1. marcasite-type ruthenium dinitride(001) surface, 5.3 Å film: r2SCAN γ_surf 1.6 J m-2
2. Ba5Ag (P4/mmm, no. 123): r2SCAN+SOC (remark: doubtful: it includes the strain energy of another functional's geometry) enthalpy of formation -0.1 eV atom⁻¹
3. orthorhombic lanthanum tantalate: r2SCAN volume per atom 14 A^3/atom; vs observed: volume = 13.70 Å³/atom (diffraction)
4. NaAg3HfS4 (P-43m, no. 215), point defect Hg(Na), 1 in 4: PBEsol M_tot per cell 0.988 μB, highest spin moment of any atom 0.298 μB
5. Ti2NbVO8 (Immm, no. 71): PBEsol average DOS within approximately ±0.4 eV of the Fermi level 0.363 states/eV per atom, spin polarisation in the vicinity of the Fermi level 71.36 %, highest spin moment of any atom 1.284 μB
6. Ba5Sr4Mg (P4/mmm, no. 123): MACE-MPA-0 (machine-learned potential) enthalpy of formation 0.0 eV atom⁻¹
7. wurtzite cadmium sulphide, point defect Zr(Cd), 1 in 18: PET-OMat-S (machine-learned potential) substitution energy -0.3 eV
8. Y6ZnTe2 (P-62m, no. 189): r2SCAN a-axis lattice constant 8.398 Å, unit-cell edge length c 4.080 Å
9. PtCu6 (R-3m, no. 166), neutral point defect Pt(Cu) (site 2 of 3), 28-atom cell, Cu-rich: r2SCAN+SOC (remark: doubtful: it includes the strain energy of another functional's geometry) formation enthalpy 0.3 eV
10. Na4MgGe2Se6 (C2, no. 5), point defect K(Na) (site 4 of 4), 1 in 8: evGW0@r2SCAN calculated maximum bandgap in the neighbourhood of the Fermi energy 3.592 eV, calculated HOMO-LUMO energy gap ΔEHL 3.592 eV; vs observed: undoped Na4MgGe2Se6 (C2): band gap = 2.53 eV (UV-vis-NIR diffuse reflectance)
11. A-lanthana, point defect Pb(La), 1 in 18: r2SCAN+rVV10 M_tot per cell 1 μB, highest spin moment of any atom 0.148 μB
12. Zn2VO4(100) surface (C2/m, no. 12), 15.2 Å film: PBEsol mean NN distance 1.879 Å, geometric slab thickness excluding atomic radii 13.18 Å, shortest interatomic distance 1.850 Å
13. Hf2Zr2VN5 (R-3m), B substituting for N (next to 3 Hf and 3 Zr), 1 in 20: HISS M_tot per cell 10.88 μB, highest spin moment of any atom 2.270 μB
14. ZrMoO4 (I4_1/amd, no. 141): MACE-MPA-0 (machine-learned potential) elastic stiffness coefficient c44 68.86 GPa, Poisson's ratio νH in the Hill approximation 0.318, polycrystalline longitudinal elastic wave velocity vl 7.952 km s⁻¹, speed of sound (shear waves, polycrystal) 4.105 km s⁻¹, ΘD (elastic) 613.8 K
15. Ca2AgAl7 (P4mm): MS-PBEl average DOS within approximately ±0.4 eV of the Fermi level 0.238 states/eV per atom
16. HfZr3Sn2N2 (P3m1, no. 156): HSE12s (remark: doubtful) average DOS within approximately ±0.4 eV of the Fermi level 0.417 states/eV per atom
17. FeCo3Ni8(10-10) surface (P-31m, no. 162), 3.7 Å film: GAM vacuum work function 4.3 eV
18. Fe8Zn(110) surface (I4/mmm, no. 139), 11.9 Å film: r2SCAN γ_surf 2.6 J m-2
19. SnPtGe (F-43m, no. 216), point defect Bi(Ge), 1 in 8: r2SCAN+SOC average DOS within approximately ±0.4 eV of the Fermi level 0.397 states/eV per atom
20. RaSrHfSnO6 (F-43m, no. 216), point defect La(Ra), 1 in 4: HSE06 (remark: doubtful: it includes the strain energy of another functional's geometry) substitution energy 1.2 eV
21. Ra2FeTaO6 (Fm-3m, no. 225), neutral point defect v(Ra), 40-atom cell: r2SCAN+rVV10 (remark: not the ground state) M_tot per cell 18 μB, highest spin moment of any atom 3.750 μB
22. KLa2TaO6 (C2/m, no. 12), point defect F(O) (site 1 of 4), 1 in 24: PBEsol substitution energy 0.4 eV
23. Mn4VFeGe2N2 (I422, no. 97): PBEsol (remark: doubtful) net magnetic moment μ 0.3 Bohr magnetons per atom
24. Fe2PdNi (I4/mmm), Ru substituting for Fe, 1 in 16: PBEsol a-axis lattice constant 3.618 Å, unit-cell edge length c 7.390 Å, ⟨dNN⟩ (dopant site, 12-fold coordination) 2.589 Å, relative change in volume per atom 0.690 %
25. Ag12Zn3Ga (P4/mmm, no. 123): HSE12s average DOS within approximately ±0.4 eV of the Fermi level 0.250 states/eV per atom
26. Ge3Si5C6 (Cm, no. 8), neutral point defect v(Si) (site 4 of 5), 42-atom cell, from the pure elements: r2SCAN formation enthalpy 0.4 eV
27. K2CdTiO4 (I-4, no. 82): r2SCAN (remark: doubtful: two programs disagree under PBEsol) unit-cell edge length c 7.955 Å
28. Ta5Mo3(010) surface (C2/m, no. 12), 6.4 Å film: r2SCAN vacuum work function 3.9 eV
29. NiIn2GeO6 (R3, no. 146), point defect Fe(Ge), 1 in 4: HSE06 (remark: doubtful: it includes the strain energy of another functional's geometry) substitution energy 2.0 eV
30. SnSTe (Imma, no. 74), neutral point defect v(Sn) (6-fold site), 36-atom cell: PBEsol average DOS within approximately ±0.4 eV of the Fermi level 0.333 states/eV per atom
31. TaPd8(100) surface (I4/mmm, no. 139), 12.4 Å film: BLYP average DOS within approximately ±0.2 eV of the Fermi level 0.820 states/eV per atom
32. Y3AsS2(100) surface (Immm, no. 71), 3.9 Å film: rev-vdW-DF2 vacuum work function 3.1 eV